With MS2, we obtain for RuNi3Si4 (Pm) a DOS near EF (about ±0.2 eV) of 0.206 states/eV per atom. With TPSS, we obtain for gallium orthotantalate (P3121) (remark: doubtful: it includes the strain energy of another functional's geometry) a formation energy from the elements of -2.32 eV/atom. With DFT-LDA, we obtain for ZrMoO5 (I4mm) (at 8 GPa) a calculated Eg of 0.82 eV. Calculations on CsSbP2O8 (P-3) (uniaxial strain ε = +1.6% along [0001]) with HSE06@PBE yield a calculated direct gap Eg,dir of 5.222 eV. Calculations on V6PtPd (Pm-3) with GGA-PBEsol yield a DOS near EF (about ±0.2 eV) of 1.400 states/eV per atom, a G_VRH of 96.88 GPa, a polycrystalline Young's modulus (Hill) of 254.6 GPa, an elastic stiffness c11 of 407.9 GPa, an elastic stiffness c12 of 138.1 GPa and an elastic stiffness c44 of 77.45 GPa. In the lab, LaAlO3 (Pm-3m) shows a volume of 11.08 Å³/atom (diffraction). With r2SCAN meta-GGA, we obtain for cubic lanthanum aluminium oxide a volume of 10.9 Å^3/atom. With SevenNet-0 (machine-learned potential), we obtain for Sn3SiGe5C9 (P31m) (+1% biaxial strain in the (0001) plane) an energy relative to the unstrained structure of 3.042 meV/atom and a mean in-plane stress σ∥ (positive = tensile) of 3.564 GPa. Calculations on SnSi5Ge6 (Pm) (+1.6% uniaxial strain along [100]) with r2SCAN meta-GGA yield a maximum first-shell bond length around silicon of 2.475 angstrom and an average Poisson strain of -0.294 %. With GGA-PBEsol, we obtain for RbCl3 (I4/mmm) a volume of 26.3 Å^3/atom. With GGA-PBEsol, we obtain for Hf2Ti3N5 (I4/mmm) a DOS near EF (about ±0.2 eV) of 0.372 states/eV per atom. With GGA-PBE, we obtain for CoCuC2 (Amm2) a volume of 8.7 Å^3/atom. Calculations on NaCl-type cerium monoxide with WC yield a calculated Eg of 0.00 eV. Calculations on CaMgAsI (Pmm2) with PBE+SOC yield a me* of 0.21 m0. With GGA-PBEsol, we obtain for MgZn2S3 (P3m1) a ρ_calc of 3.425 g/cm^3, an average distance from each atom to its closest neighbor of 2.338 angstrom, a lattice constant a of 3.852 angstrom, a lattice parameter c of 9.482 angstrom and a mean S-site bond distance (CN = 4) of 2.363 angstrom. Experimentally, YAlO3 (perovskite, Pnma) has a formation enthalpy of -1813.4 kJ/mol (298 K). With GGA-PBEsol, we obtain for cubic perovskite yttrium monoaluminate a formation energy from the elements of -3.34 eV/atom. With GGA-PBEsol, we obtain for Si2GeN4 (P1) (uniaxial strain ε = -0.5% along [010]) a lattice constant a of 5.741 angstrom, a b-axis lattice constant of 7.859 angstrom, a lattice parameter c of 7.932 angstrom, a ρ_calc of 3.949 g/cm^3, an average distance from each atom to its closest neighbor of 1.746 angstrom and a min. N–1NN distance of 1.707 angstrom.